Computed values

According to PW91, zinc-blende SiGe (F-43m) has a volume of 22 Å³ per atom. At the DFT-PBE level, monoclinic GeSn₃Si₂N₈ (Pm, No. 6) shows a volume of 14 Å³ per atom. At the DFT-PBEsol level, orthorhombic In₂BSb₃ (Imm2, No. 44) shows a volume of 28 Å³ per atom. At the SevenNet-0 (machine-learned potential) level, A15 vanadium-gallium shows a volume of 14 Å³ per atom. At the MACE-MPA-0+D3(BJ) (machine-learned potential) level, sinoite (disilicon dinitride oxide) shows a volume of 12 Å³ per atom. As measured, Si2N2O (Cmc21) has a volume of 11.81 Å³/atom (diffraction). According to DFT-PBE, tetragonal cesium potassium tantalum chloride (CsKTaCl₆) (I4̄m2, No. 119) has a volume of 31 Å³ per atom. According to PET-OMat-S (machine-learned potential), rhombohedral bismuth iron ruthenium oxide (Bi₂FeRuO₆) (R3, No. 146) has a volume of 13 Å³ per atom. At the DFT-PBEsol level, monoclinic Mg₂GeSiN₄ (Pc, No. 7) shows a volume of 11 Å³ per atom. According to MEAM (force field), tetragonal MnFeCo₂ intermetallic (P4/mmm, No. 123) has a volume of 12 Å³ per atom. At the DFT (LDA) level, fcc gold shows a volume of 17 Å³ per atom. Experiment gives it a volume of 16.88 Å³/atom (293 K, diffraction). At the DFT-PBE level, orthorhombic vanadium cobalt silicide (VCoSi) (Pnma, No. 62) shows a volume of 12 Å³ per atom. As measured, it has a volume of 12.23 Å³/atom (293 K, diffraction). According to MACE-MPA-0 (machine-learned potential), monoclinic zinc metasilicate (ZnSiO₃) (C2/m, No. 12) has a volume of 10 Å³ per atom. Measurements on ZnSiO3 (C2/c) find a volume of 11.05 Å³/atom (diffraction). At the SevenNet-0+D3(BJ) (machine-learned potential) level, monoclinic Sn₃S₄Se₂ (C2/m, No. 12) shows a volume of 24 Å³ per atom. At the Stillinger-Weber (force field) level, rhombohedral mercury zinc selenide (Hg₄ZnSe₅) (R3m, No. 160) shows a volume of 27 Å³ per atom. According to MACE-MPA-0 (machine-learned potential), BaCaSr2Zr4O12 (Imm2) has a volume of 15 Å³ per atom. At the DFT-PBEsol level, rhombohedral SiSn (R3̄m, No. 166) shows a volume of 27 Å³ per atom. At the MACE-MPA-0 (machine-learned potential) level, SrZrO3 (Imma) shows a volume of 14 Å³ per atom. As measured, SrZrO3 (Pnma) has a volume of 13.79 Å³/atom (diffraction). According to SevenNet-0 (machine-learned potential), MgLu2Ga (Fm-3m) has a volume of 23 Å³ per atom. According to DFT-PBEsol, anti-Ruddlesden–Popper Ca₄Bi₂O has a volume of 26 Å³ per atom. At the MACE-MPA-0+D3(BJ) (machine-learned potential) level, rhombohedral bismuth chromite (BiCrO₃) (R32, No. 155) shows a volume of 13 Å³ per atom. In the lab, BiCrO3 (C2/c) shows a volume of 11.78 Å³/atom (7 K, diffraction). At the DFT (LDA) level, trigonal GeSi₃C₃Sn (P3m1, No. 156) shows a volume of 14 Å³ per atom. At the MACE-MPA-0 (machine-learned potential) level, monoclinic ruthenium nickel silicide (RuNiSi₂) (P2₁, No. 4) shows a volume of 12 Å³ per atom. According to DFT-PBE, monoclinic Si₃Ge₃N₈ (Pm, No. 6) has a volume of 12 Å³ per atom. According to SevenNet-l3i5 (machine-learned potential), trigonal HfMoCN (P3m1, No. 156) has a volume of 11 Å³ per atom. At the PET-OMat-S (machine-learned potential) level, monoclinic hafnium titanium zirconium nitride (HfTi₂Zr₃N₄) (Cm, No. 8) shows a volume of 14 Å³ per atom. According to PET-OMat-S (machine-learned potential), Cu3Au-type MnNi₃ has a volume of 11 Å³ per atom. In experiments on MnNi3 (Pm-3m), the volume is 11.60 Å³/atom (diffraction). At the rVV10 level, orthorhombic MgGe₃O₄ (Amm2, No. 38) shows a volume of 15 Å³ per atom. According to DFT-PBEsol, rhombohedral scandium aluminate (ScAlO₃) (R3c, No. 161) has a volume of 10 Å³ per atom. As measured, ScAlO3 (Pnma) has a volume of 9.30 Å³/atom (diffraction). At the rev-vdW-DF2 level, CdCl2-type cobalt(II) chloride (R3̄m, No. 166) shows a volume of 20 Å³ per atom. In experiments on it, the volume is 21.09 Å³/atom (diffraction). At the SevenNet-0 (machine-learned potential) level, tetragonal lanthanum nickel borocarbide (LaNi₂B₂C) (I4/mmm, No. 139) shows a volume of 12 Å³ per atom. At the DFT-PBE level, Sn2GeSi5 (Pm) shows a volume of 24 Å³ per atom. According to WC, YVO4 (I41/amd) has a volume of 13 Å³ per atom. Experiment gives it a volume of 13.28 Å³/atom (diffraction).